First-principles data

Cs3TeF (space group Pm-3m, #221), As-on-Te substitution, 1 in 7 by GGA-PBE => lattice constant a 5.912 Å, mean distance from the doped site to its 12 nearest neighbours 4.164 Å, change in volume per atom -0.262 %
MoAl5 (space group P6_322, #182) by GGA-PBEsol => lattice constant a 4.884 Å, lattice constant c 8.830 Å, density 4.203 g/cm³, mean distance to the nearest neighbour 2.739 Å, shortest distance between two atoms 2.735 Å; vs experiment: a = 4.912, c = 8.86 Å (diffraction); MoAl5 (phase not stated): density 3.981 g/cm³ (X-ray)